1. cobalt boride (Co₂B) (I4/mcm), biaxially strained by +2.4% in the (001) plane: hybrid DFT (HSE06) D(E) averaged from about 0.2 eV below to about 0.2 eV above E_F 0.287 states/eV per atom, spin polarization around the Fermi energy -18.24 %, largest local magnetic moment (spin contribution) 1.791 μB; vs lab value: unstrained Co2B (I4/mcm): ordered moment = 0.81 μB (single crystal, for Co, magnetometry)
2. AlGa₅As₄Sb₂ (P3m1): MN12-SX calculated bandgap energy 0.33 eV
3. ZrNb2MoS8 (Imm2): rev-vdW-DF2 cell volume per atom 19.5 A^3/atom
4. C₄O₆ (P2₁/c): DD-RSH-CAM+SOC calculated bandgap energy 7.16 eV
5. BaAuSn (Pnma): PET-OMat-S (machine-learned potential) cell volume per atom 29.6 A^3/atom
6. EuMg2 (P6/mmm): DFT (r2SCAN) D(E) averaged from about 0.4 eV below to about 0.4 eV above E_F 1.635 states/eV per atom, spin polarization around the Fermi energy 61.66 %, largest local magnetic moment (spin contribution) 6.653 μB
7. Sn₃Ag₃Y₃SrBa₂ (Imm2): DFT (r2SCAN) cell volume per atom 29.5 A^3/atom
8. Ba2CoNaN (P4/mmm): BEEF-vdW D(E) averaged from about 0.2 eV below to about 0.2 eV above E_F 0.573 states/eV per atom, G_Hill 21.25 GPa, modulus of elasticity (Hill average) 54.00 GPa, elastic stiffness constant C11 70.74 GPa, elastic stiffness constant C12 7.41 GPa, elastic stiffness constant C13 16.13 GPa
9. Sn₂GePb (P6̄m2): DFT (LDA) D(E) averaged from about 0.2 eV below to about 0.2 eV above E_F 0.202 states/eV per atom
10. Al₂SSe₂ (Cc), uniaxial strain ε = +0.5% along [001]: hybrid DFT (HSE06) distance from aluminum to the furthest atom in its first coordination sphere 2.440 Å, avg. transverse strain ε_T -0.108 %
11. Fe₃GaZn₂ intermetallic (P4/mmm): DFT (r2SCAN) (remark: doubtful) net magnetization 1.22 μ_B/atom
12. In2Ga2PAs3 (F-43m): hybrid DFT (HSE06) calculated E_g^dir 0.706 eV
13. hafnium titanium nitride (HfTi₂N₃) (P2₁/m): PBEsol+DMFT calculated bandgap energy 0.00 eV
14. Ti₄CoGa₃ intermetallic (Pmm2): PET-OMat-S (machine-learned potential) E_f -0.41 eV atom⁻¹
15. Cd₄ZnS₄Se (P1): PET-OMat-S (machine-learned potential) cell volume per atom 25.5 A^3/atom
16. Ta₈Sn intermetallic (I4/mmm): hybrid DFT (HSE06) calculated bandgap energy 0.00 eV
17. SnZn₆SiNF (F4̄3m): PET-MAD-S 1.6 (machine-learned potential) E_f 0.16 eV atom⁻¹
18. cadmium strontium rhodium oxide (CdSr₂RhO₅) (Immm): DFT-PBEsol cell volume per atom 14.0 A^3/atom
19. SrCuBi (P4/nmm): MS-B86bl E_f -0.48 eV atom⁻¹
20. barium strontium indium oxide (Ba₂SrInO) (P4/mmm): DFT (LDA) elastic stiffness constant C33 79.35 GPa, elastic stiffness constant C44 28.46 GPa, ν (Hill average) 0.263, polycrystalline P-wave velocity 3.724 km s⁻¹, transverse acoustic velocity v_T in polycrystalline form 2.112 km s⁻¹, Θ_D (elastic) 227.2 K
21. SbGa₄NAs₄ (R3m): DFT-PBEsol E_f -0.12 eV atom⁻¹
22. Li2PtH6 (Fm-3m), -1% uniaxial strain along [110]: MACE-MPA-0+D3(BJ) (machine-learned potential) cell volume per atom 8.0 A^3/atom
23. MoNi4 (I4/m), -0.75% uniaxial strain along [110]: DFT-PBEsol D(E) averaged from about 0.2 eV below to about 0.2 eV above E_F 1.029 states/eV per atom, E_strained − E_unstrained 0.528 meV atom⁻¹, uniaxial normal stress (compression negative) -1.751 GPa
24. calcium iridium phosphide (CaIrP) (Pmc2₁): hybrid DFT (HSE06) E_f -1.03 eV atom⁻¹
25. yttrium titanium nickel silicide (Y₂TiNiSi₂) (P4̄m2): PET-OMat-S (machine-learned potential) elastic stiffness constant C44 46.73 GPa, ν (Hill average) 0.293, polycrystalline P-wave velocity 5.671 km s⁻¹, transverse acoustic velocity v_T in polycrystalline form 3.069 km s⁻¹, Θ_D (elastic) 382.0 K
26. BeCaAsH (P3m1): DFT-PBEsol Θ_D (elastic) 527.4 K
27. SnCu₂S₂Te (Imm2): DFT (r2SCAN) (remark: doubtful: the gap is so narrow that the bands may be crossed or inverted) calculated bandgap energy 0.13 eV
28. Sc5Co4Pd (P4/mmm): BEEF-vdW (remark: doubtful: it includes the strain energy of another functional's geometry) E_f -0.47 eV atom⁻¹
29. Ni₅CoCu₄Bi₂ intermetallic (Cm): DFT (r2SCAN) (remark: doubtful: it relaxed to a cell whose proportions differ from the given one's by over 8%) cell volume per atom 13.3 A^3/atom
30. C₇H₈N₄Te (P2₁), biaxially strained by -1% in the (010) plane: r2SCAN+D3(BJ) calculated E_g^dir 1.707 eV
31. C₆H₁₄N₂Te₁₀ (P1̄): rVV10 cell volume per atom 17.9 A^3/atom
32. half-Heusler CuMgSb, biaxially strained by +3% in the (001) plane: PET-OMat-S (machine-learned potential) E_strained − E_unstrained 11.10 meV atom⁻¹, mean biaxial stress (tension positive) 2.704 GPa